{"compound": "AuInGeSe₄", "space_group": "I4̄", "method": "HSE06", "density [g/cm³]": 6.296, "mean distance to the nearest neighbour [Å]": 2.448, "lattice constant a [Å]": 5.752, "lattice constant c [Å]": 11.16, "mean distance from the Au site to its 4 nearest neighbours [Å]": 2.626}
{"compound": "TaWS₅", "space_group": "C2/c", "method": "r²SCAN", "density [g/cm³]": 5.803, "mean distance to the nearest neighbour [Å]": 2.329, "lattice constant a [Å]": 10.14, "lattice constant b [Å]": 7.407, "lattice constant c [Å]": 8.707, "β of the conventional cell [°]": 113.3}
{"compound": "Pt₂Ge", "space_group": "P6₃/mmc", "method": "r²SCAN", "density [g/cm³]": 16.34, "mean distance to the nearest neighbour [Å]": 2.566, "lattice constant a [Å]": 4.180, "lattice constant c [Å]": 6.217, "mean distance from the Pt site to its first shell of neighbours [Å]": 2.854}
{"compound": "SnGeP2", "space_group": "I-42d", "method": "r²SCAN", "density [g/cm³]": 4.629, "mean distance to the nearest neighbour [Å]": 2.456, "lattice constant a [Å]": 6.596, "lattice constant c [Å]": 8.355, "mean distance from the Sn site to its 4 nearest neighbours [Å]": 2.798}
{"compound": "HgSn₄Se₅", "space_group": "R3̄m", "method": "r²SCAN", "density [g/cm³]": 6.704, "mean distance to the nearest neighbour [Å]": 2.970, "lattice constant a [Å]": 4.239, "lattice constant c [Å]": 51.12, "mean distance from the Hg site to its 6 nearest neighbours [Å]": 2.942}
{"compound": "MnCdNi2", "space_group": "I4/mmm", "method": "GGA-PBEsol", "density [g/cm³]": 9.068, "mean distance to the nearest neighbour [Å]": 2.596, "lattice constant a [Å]": 3.900, "lattice constant c [Å]": 6.855, "mean distance from the Ni site to its 12 nearest neighbours [Å]": 2.650}
{"compound": "CaBiF₆", "space_group": "P3", "method": "GGA-PBEsol", "density [g/cm³]": 3.791, "mean distance to the nearest neighbour [Å]": 2.108, "lattice constant a [Å]": 6.052, "lattice constant c [Å]": 15.04}
{"compound": "Pt₃CuNi₄", "space_group": "Pmm2", "method": "GGA-PBEsol", "density [g/cm³]": 14.74, "mean distance to the nearest neighbour [Å]": 2.506, "lattice constant a [Å]": 2.648, "lattice constant b [Å]": 3.584, "lattice constant c [Å]": 10.48, "mean distance from the Cu site to its 12 nearest neighbours [Å]": 2.617}
{"compound": "SrIn", "space_group": "Pm3̄m", "method": "r²SCAN", "density [g/cm³]": 5.023, "mean distance to the nearest neighbour [Å]": 3.516, "lattice constant a [Å]": 4.060, "shortest distance from In to another atom [Å]": 3.516}
{"compound": "Hf₄CdGaN₂", "space_group": "P6̄m2", "method": "r²SCAN", "density [g/cm³]": 12.02, "mean distance to the nearest neighbour [Å]": 2.415, "lattice constant a [Å]": 3.216, "lattice constant c [Å]": 14.26, "mean distance from the Cd site to its 12 nearest neighbours [Å]": 3.150}
{"compound": "Pd₆NiAu", "space_group": "P4/mmm", "system": "antiferromagnetic order between adjacent (110) planes", "method": "r²SCAN", "density [g/cm³]": 12.51, "mean distance to the nearest neighbour [Å]": 2.707}
{"compound": "ZrPdCuTl", "space_group": "F4̄3m", "method": "r²SCAN", "density [g/cm³]": 11.05, "mean distance to the nearest neighbour [Å]": 2.833, "lattice constant a [Å]": 6.542, "mean distance from the Cu site to its 8 nearest neighbours [Å]": 2.833}
{"compound": "TaPtGe", "space_group": "Pnma", "method": "r²SCAN", "density [g/cm³]": 15.54, "mean distance to the nearest neighbour [Å]": 2.519, "lattice constant a [Å]": 6.526, "lattice constant b [Å]": 3.850, "lattice constant c [Å]": 7.630, "mean distance from the Ta site to its 15 nearest neighbours [Å]": 3.026}
{"compound": "Ti2CoCu", "space_group": "I4/mmm", "method": "GGA-PBEsol", "density [g/cm³]": 6.805, "mean distance to the nearest neighbour [Å]": 2.508, "lattice constant a [Å]": 3.806, "lattice constant c [Å]": 14.71, "mean distance from the Cu site to its 4 nearest neighbours [Å]": 2.557}
{"compound": "CrV2MoN4", "space_group": "P3m1", "system": "P3m1 order with 4% unlike pairs", "method": "r²SCAN", "density [g/cm³]": 7.222, "mean distance to the nearest neighbour [Å]": 2.059, "lattice constant a [Å]": 2.755, "lattice constant c [Å]": 21.41}
{"compound": "LiAg₂", "space_group": "Fd3̄m", "method": "GGA-PBEsol", "density [g/cm³]": 6.595, "mean distance to the nearest neighbour [Å]": 2.862, "lattice constant a [Å]": 7.655, "mean distance from the Ag site to its 6 nearest neighbours [Å]": 2.706}
{"compound": "Lu₄SbSe₃", "space_group": "I4/mmm", "method": "r²SCAN", "density [g/cm³]": 9.299, "mean distance to the nearest neighbour [Å]": 2.841, "lattice constant a [Å]": 5.746, "lattice constant c [Å]": 11.45, "mean distance from the Lu site to its 6 nearest neighbours [Å]": 2.870}
{"compound": "Ba₂PdCu₃Ga₄", "space_group": "P4̄m2", "method": "r²SCAN", "density [g/cm³]": 6.680, "mean distance to the nearest neighbour [Å]": 2.692, "lattice constant a [Å]": 4.386, "lattice constant c [Å]": 10.99, "mean distance from the Cu site to its first shell of neighbours [Å]": 2.589}
{"compound": "MgZn₇S₇Se", "space_group": "P3m1", "method": "r²SCAN", "density [g/cm³]": 4.019, "mean distance to the nearest neighbour [Å]": 2.349, "lattice constant a [Å]": 3.848, "lattice constant c [Å]": 25.30, "mean distance from the Mg site to its 4 nearest neighbours [Å]": 2.463}
{"compound": "hexagonal-diamond Ge", "space_group": "P63/mmc", "experiment": "Ge (P63/mmc): a = 3.986, c = 6.577 Å (nanostructure, synchrotron X-ray diffraction); Ge (diamond, Fd-3m): density 5.3267 g/cm³ (300 K)", "method": "r²SCAN", "density [g/cm³]": 5.284, "mean distance to the nearest neighbour [Å]": 2.452, "lattice constant a [Å]": 3.997, "lattice constant c [Å]": 6.600, "mean distance from the Ge site to its 4 nearest neighbours [Å]": 2.457}
{"compound": "NaIn3P2Te2", "space_group": "P-4m2", "method": "GGA-PBEsol", "density [g/cm³]": 4.620, "mean distance to the nearest neighbour [Å]": 2.672, "lattice constant a [Å]": 4.278, "lattice constant c [Å]": 13.44, "mean distance from the Na site to its 4 nearest neighbours [Å]": 3.028}
{"compound": "LiAgGa₂Sn₂Se₈", "space_group": "Imm2", "method": "HSE06", "density [g/cm³]": 5.558, "mean distance to the nearest neighbour [Å]": 2.591, "lattice constant a [Å]": 7.691, "lattice constant b [Å]": 7.894, "lattice constant c [Å]": 11.06, "mean distance from the Ga site to its 6 nearest neighbours [Å]": 2.619}
{"compound": "TaCr₂B₄", "space_group": "Immm", "method": "r²SCAN", "density [g/cm³]": 8.935, "mean distance to the nearest neighbour [Å]": 1.974, "lattice constant a [Å]": 3.006, "lattice constant b [Å]": 3.094, "lattice constant c [Å]": 13.12, "mean distance from the Ta site to its 12 nearest neighbours [Å]": 2.384}
{"compound": "Pt₄AsN₇", "space_group": "R3", "method": "r²SCAN", "density [g/cm³]": 12.44, "mean distance to the nearest neighbour [Å]": 1.693, "lattice constant a [Å]": 7.207, "lattice constant c [Å]": 8.485, "mean distance from the Pt site to its 6 nearest neighbours [Å]": 2.173}
{"compound": "WTa₃Se₈", "space_group": "P6̄m2", "experiment": "W0.25Ta0.75Se2 (alloy, CdCl2 type, R-3m): density 8.79 g/cm³ (powder, X-ray density)", "method": "r2SCAN+D3(BJ)", "density [g/cm³]": 8.621, "mean distance to the nearest neighbour [Å]": 2.577, "lattice constant a [Å]": 3.412, "lattice constant c [Å]": 25.95, "mean distance from the Ta site to its 6 nearest neighbours [Å]": 2.585}
{"compound": "sodium diselenide", "space_group": "Cmce", "experiment": "NaSe (Li2O2 type, P63/mmc): density 3.35 g/cm³", "method": "GGA-PBEsol", "density [g/cm³]": 3.620, "mean distance to the nearest neighbour [Å]": 2.732, "lattice constant a [Å]": 8.168, "lattice constant b [Å]": 8.614, "lattice constant c [Å]": 5.317, "mean distance from the Se site to its first shell of neighbours [Å]": 2.500}
{"compound": "Zr3IrCoNiAl3", "space_group": "P-62m", "method": "r²SCAN", "density [g/cm³]": 7.551, "mean distance to the nearest neighbour [Å]": 2.583, "lattice constant a [Å]": 7.030, "lattice constant c [Å]": 6.827}
{"compound": "A15 Mo₃Pt", "system": "under biaxial strain of +1% in the (001) plane", "method": "r²SCAN", "density [g/cm³]": 12.74, "mean distance to the nearest neighbour [Å]": 2.568, "shortest distance from Mo to its first shell of neighbours [Å]": 2.479, "longest distance from Mo to its first shell of neighbours [Å]": 3.081, "strain normal to the (001) plane [%]": -0.655}
{"compound": "Mg₂Sn₂P₃Sb", "space_group": "C2", "method": "r²SCAN", "density [g/cm³]": 3.839, "mean distance to the nearest neighbour [Å]": 2.564, "lattice constant a [Å]": 13.22, "lattice constant b [Å]": 6.015, "lattice constant c [Å]": 6.102, "β of the conventional cell [°]": 116.8}
{"compound": "TiSiC₂", "space_group": "Pmc2₁", "method": "r²SCAN", "density [g/cm³]": 3.623, "mean distance to the nearest neighbour [Å]": 1.909, "lattice constant a [Å]": 3.233, "lattice constant b [Å]": 5.875, "lattice constant c [Å]": 4.824, "mean distance from the Ti site to its 4 nearest neighbours [Å]": 2.052}
{"compound": "Hf7Co6", "space_group": "R-3m", "method": "r²SCAN", "density [g/cm³]": 13.07, "mean distance to the nearest neighbour [Å]": 2.624, "lattice constant a [Å]": 5.182, "mean distance from the Hf site to its first shell of neighbours [Å]": 2.938}
{"compound": "CsCrS₂", "space_group": "Immm", "method": "r²SCAN", "density [g/cm³]": 3.333, "mean distance to the nearest neighbour [Å]": 2.596, "lattice constant a [Å]": 5.823, "lattice constant b [Å]": 7.184, "lattice constant c [Å]": 11.86, "mean distance from the Cr site to its 4 nearest neighbours [Å]": 2.267}